* trigonal C<sub>3</sub>HfNbTa (space group #156), substitutional boron on the carbon site (B<sub>C</sub>) (site 5 of 6), 1 of 24 replaced: r²SCAN+SOC (remark: doubtful: it includes the strain energy of another functional's geometry) substitutional energy 0.48 eV
* cubic Co<sub>3</sub>NPd (space group #221): N12 density of states within about 0.4 eV of the Fermi energy 1.254 states/eV per atom, spin polarization near E<sub>F</sub> -55.04 %, largest local magnetic moment (spin contribution) 1.479 μB; vs experimental value: Co3NPd (Pm-3m): ordered moment = 1.2 μB (film, for Co, magnetometry)
* 1T-PtS<sub>2</sub> (space group #164), substitutional vanadium on the platinum site, 11.1% V substitution: GAM largest local magnetic moment (spin contribution) 1.631 μB
* Rh2Co, (0001) film, about 13 Å thick ({111} on the underlying cubic axes): DFT-r2SCAN density of states within about 0.2 eV of the Fermi energy 1.267 states/eV per atom, spin polarization near E<sub>F</sub> -2.32 %, largest local magnetic moment (spin contribution) 2.070 μB
* tetragonal AlCs<sub>2</sub>H<sub>5</sub> (space group #123): SevenNet-l3i5 (machine-learned potential) VRH shear modulus G 12.47 GPa, Young's modulus E in the Hill approximation 30.00 GPa, elastic constant C<sub>11</sub> 30.40 GPa, elastic constant C<sub>12</sub> 2.89 GPa, elastic constant C<sub>13</sub> 9.76 GPa, elastic constant C<sub>33</sub> 55.42 GPa
* orthorhombic Ag<sub>5</sub>Ba<sub>6</sub>Pd (100) surface (space group #65), film thickness 8.4 Å: r²SCAN+D3(BJ)-ATM WF 2.36 eV
* rhombohedral Ca<sub>4</sub>IrO<sub>6</sub> (space group #167): r²SCAN+D3(BJ)-ATM largest local magnetic moment (spin contribution) 0.505 μB; vs experimental value: ordered moment = 0.42 μB (for Ir, taking the moments' arrangement from a calculation, at 4 K, by neutron diffraction, on a powder)
* orthorhombic AlLaO<sub>6</sub>Ti<sub>2</sub> (space group #26), neutral oxygen vacancy (V<sub>O</sub>) (site 1 of 4), supercell size: 40 atoms: DFT-PBEsol density of states within about 0.4 eV of the Fermi energy 0.494 states/eV per atom
* Ti<sub>3</sub>V, (110) surface slab, approximately 11 Å thick, with Hf on the outermost Ti sites: DFT-r2SCAN calculated bandgap energy 0.00 eV
* PbMn2O6 (space group P-31m): DFT-PBEsol (remark: not the ground state) ΔH<sub>f</sub> -1.49 eV atom⁻¹
* V6CrGe (space group Pm-3): r²SCAN+rVV10 density of states within about 0.4 eV of the Fermi energy 0.868 states/eV per atom
* Bi2Te3SeCl8 (space group P1): HSE06+D3 ΔE<sub>mix</sub> vs. P-1 BiTe<sub>2</sub>Cl<sub>4</sub> and P-1 BiSe<sub>2</sub>Cl<sub>4</sub> -7.049 meV per atom
* monoclinic ordered AlAs<sub>0.4</sub>Sb<sub>0.6</sub> (space group #8), substitutional silicon on the arsenic site (Si<sub>As</sub>) (site 1 of 2), 1 of 6 replaced: DFT-HSE06 calculated largest eigenvalue gap in the neighborhood of the Fermi level 1.536 eV, calculated energy gap between occupied and unoccupied states 0.000 eV
* orthorhombic Au<sub>5</sub>SnY<sub>6</sub> (space group #65), neutral antisite tin on the gold sublattice (Sn<sub>Au</sub>) (site 2 of 3), 36-atom supercell, referenced to the pure elements: DFT-PBEsol (remark: doubtful) E<sub>f</sub> 0.40 eV
* orthorhombic O<sub>2</sub>Te (010) surface (space group #43), film thickness 13.2 Å: r²SCAN+D4 surface energy 0.61 J m⁻²
* alpha-MoNiO<sub>4</sub> (space group #12), substitutional antimony on the nickel site (Sb<sub>Ni</sub>) (site 2 of 2), 1 of 4 replaced: DFT-r2SCAN cell parameter a 9.653 Å, lattice parameter b 9.156 Å, unit cell dimension c 7.825 Å, average distance from the dopant site to its 6 nearest neighbors 2.165 Å, change in average atomic volume 5.696 %